First-principles data

HSE06+D3(BJ) gives BiSeBr (R3m) a volume of 30.4 Å³/atom. PBEsol predicts that rhombohedral CCdN2 (R-3m, no. 166) (biaxially strained by -1.5% in the (11-20) plane) (remark: without LO-TO splitting) has a top optical phonon of 2055 cm-1. PBEsol predicts that orthorhombic MoNV (Imma, no. 74) has an energy of formation of -0.74 eV/atom. HSE06 gives monoclinic CrK3Mo2O6 (C2/m, no. 12) (remark: not the ground state; doubtful: the cell isn't fully relaxed) a largest spin moment on one atom of 2.614 μB. Experiment gives GeO4Zn2 (R-3) a volume of 13.41 Å³/atom (diffraction). MACE-MPA-0+D3(BJ) (machine-learned potential) predicts that orthorhombic GeO4Zn2 (Cmc21, no. 36) has a volume of 9.8 Å³/atom. r²SCAN predicts that trigonal NOSbTh2 (P3m1, no. 156) (with the lattice vectors of Th2NAsO) has a mean distance to the nearest neighbour of 2.457 Å and a mean distance from the Sb site to its 12 nearest neighbours of 3.323 Å. PBEsol predicts that cubic AlBe4Ir (F-43m, no. 216) has a lowest optical phonon at the zone centre (negative if imaginary) of 254.1 cm⁻¹ and a birefringence (extraordinary less ordinary index) of 0.000. PBEsol predicts that tetragonal BiVZr (I4/mmm, no. 139) (with the lattice vectors of ZrVSb) (remark: without LO-TO splitting) has a top optical phonon of 298 cm-1. r2SCAN+D3(BJ) gives tetragonal AlGaS4Zn (I-4, no. 82) an energy of formation of -1.11 eV/atom. PBEsol predicts that Zn3GaAlO6 (R3m) has a hole mass (harmonic mean over directions) of 1.066 m_e, a shear modulus (Hill average) of 49.82 GPa, a Young's modulus (Hill average) of 136.4 GPa, an elastic constant C11 of 242.9 GPa and an elastic constant C12 of 165.5 GPa. r2SCAN+D4 gives monoclinic Al3As2InSb2 (Cm, no. 8) (biaxially strained by +0.8% in the (010) plane) a computed smallest direct gap of 0.335 eV. PET-OMat-S (machine-learned potential) predicts that rhombohedral BSeTiZr (R3m, no. 160) has a shear modulus (Hill average) of 85.53 GPa, a Young's modulus (Hill average) of 210.5 GPa, an elastic constant C11 of 221.3 GPa, an elastic constant C12 of 64.33 GPa, an elastic constant C13 of 94.74 GPa and an elastic constant C33 of 226.2 GPa. In the lab, unstrained CaF2 (Fm-3m) shows a thermal conductivity of 10 W/(m K) (300 K). PET-OMAD-S (machine-learned potential) gives fluorite CaF2 (shear strain of +3.38% between the [001] and [110] directions) a mean lattice thermal conductivity at 300 K of 8.361 W/(m K) and a mean lattice thermal conductivity at 300 K with a single isotope of each element of 8.400 W/(m K). PBEsol predicts that hexagonal Mg4Nb2O9 (P63/m, no. 176) has a lowest optical phonon at the zone centre (negative if imaginary) of -135.3 cm⁻¹, a mean electronic relative permittivity of 3.924, a long-wavelength refractive index (mean over directions) of 1.981 and a birefringence (extraordinary less ordinary index) of -0.148. LDA gives cubic C6Cs2N6RuZn (Fm-3m, no. 225) a mean electron mass of 0.57 m_e. PBEsol gives TiRhPdAg (Pmmm) a density of states within about 0.2 eV of the Fermi level of 0.349 states/eV per atom, a mean Fermi velocity of 2.773 10⁵ m/s, a shear modulus (Hill average) of 91.21 GPa, a Young's modulus (Hill average) of 237.3 GPa, a Poisson's ratio (Hill average) of 0.301 and a longitudinal speed of sound in a polycrystal of 5.572 km/s. LDA predicts that cubic F6KTa (Fm-3m, no. 225) has a lowest optical phonon at the zone centre (negative if imaginary) of 12.36 cm⁻¹. In the lab, FeGa (R-3m) shows a volume of 13.33 Å³/atom (diffraction). BEEF-vdW gives orthorhombic FeGa (Cmcm, no. 63) (remark: not the ground state) a volume of 13.4 Å³/atom. PBEsol predicts that tetragonal CuMo3Ru2 (P4/mmm, no. 123) has a density of states within about 0.2 eV of the Fermi level of 0.945 states/eV per atom, a shear modulus (Hill average) of 114.0 GPa, a Young's modulus (Hill average) of 299.3 GPa, an elastic constant C11 of 465.9 GPa, an elastic constant C12 of 126.0 GPa and an elastic constant C13 of 213.9 GPa. r²SCAN predicts that hexagonal GeN2Ni (P63/mmc, no. 194) has a density of 6.442 g/cm³, a mean distance to the nearest neighbour of 1.899 Å, a lattice constant a of 2.890 Å, a lattice constant c of 11.36 Å and a mean distance from the Ni site to its 6 nearest neighbours of 1.919 Å. r²SCAN gives trigonal As2Ba2Sr (P-3m1, no. 164) a hole mass (harmonic mean over directions) of 0.424 m_e. r²SCAN gives monoclinic Cd8S6SeTe (Pm, no. 6) an energy of formation of -0.78 eV/atom. In the lab, unstrained Be (hexagonal, P63/mmc) shows a resistivity of 4 μΩ cm. PBEsol gives hexagonal Be (P63/mmc, no. 194) (shear strain of +1.8% between the [0001] and [11-20] directions) a phonon-limited resistivity at 300 K of 3.7 μΩ cm. PBEsol+D3 predicts that cubic F4Ge (I-43m, no. 217) (pressurized to 2 GPa) has a computed band gap of 4.85 eV.